Calculated properties

Crystal; Symmetry; System; Theory; Cell volume per atom [Å³/atom]; experiment
Cu₃AuSn₂; P3̄m1, trigonal; -; DFT (LDA); 15.9; -
beta′-molybdenum(VI) oxide; P2₁/c, monoclinic; -; PET-MAD-S 1.6 (machine-learned potential); 13.4; volume 13.18 Å³/atom (diffraction)
Mg2HgSTe2; Imm2; -; MACE-MPA-0 (machine-learned potential); 31.8; -
ordered Cd₀.₆Hg₀.₄S₀.₈Te₀.₂; Imm2, orthorhombic; biaxial ε∥ = -1.5%, (100) plane; DFT (r2SCAN); 27.0; -
Mg2PdH4; I4/mmm; -; LAK; 9.4; -
W₅Ag; Cmmm, orthorhombic; biaxial ε∥ = +2%, (001) plane; r²SCAN+D3(BJ)+SOC; 16.4; -
aluminum nitride; -; -; SCAN+rVV10; 10.3; volume 10.43 Å³/atom (diffraction)
Ag2SiS3; P21/c; -; DFT (PBEsol); 20.5; -
ordered Si₀.₅Sn₀.₅; P6̄m2, hexagonal; biaxial ε∥ = +0.8%, (0001) plane; MACE-MPA-0 (machine-learned potential); 28.0; -
ordered Mg₀.₅Hg₀.₅S; R3̄m, rhombohedral; -; DFT (PBEsol); 23.8; -
beta-lead dioxide; P4₂/mnm, tetragonal; uniaxially strained by -0.75% along [100]; SOGGA; 14.1; unstrained PbO2 (P42/mnm): volume 13.88 Å³/atom (diffraction)
FeAuF₆; R3̄, rhombohedral; -; DFT (PBEsol); 14.7; -
ordered InAs₀.₄Sb₀.₆; R3m, rhombohedral; -; PET-OMAD-S (machine-learned potential); 32.0; -
BaAgBi; P6₃/mmc, hexagonal; -; GAM; 36.8; volume 32.39 Å³/atom (diffraction)
YTlGeBr₆; P312, trigonal; -; DFT (PBEsol); 34.7; -
GaSn3C3N; Pm; -; SevenNet-0 (machine-learned potential); 15.4; -
TaMoIr2; Cmmm; -; DFT (r2SCAN); 15.3; -
ordered W₀.₅Mo₀.₅S₁.₅Se₀.₅; P3m1, trigonal; at p = 4 GPa; rev-vdW-DF2; 17.4; -
TaCuGe₂; P4/mmm, tetragonal; -; DFT (LDA); 14.6; -
ordered Mg₀.₅Zn₀.₅Se; P4̄m2, tetragonal; -; DFT (LDA); 23.4; -
BiSbV2O8; P2; -; DFT (PBEsol); 15.7; -
InGa₅BAs₇; R3m, rhombohedral; -; GFN1-xTB (tight binding); 22.6; -
IrPtAl₂; Cmme, orthorhombic; -; PET-OMAD-S (machine-learned potential); 14.1; -
SrAs₂; P2₁/m, monoclinic; -; hybrid DFT (HSE06); 25.8; -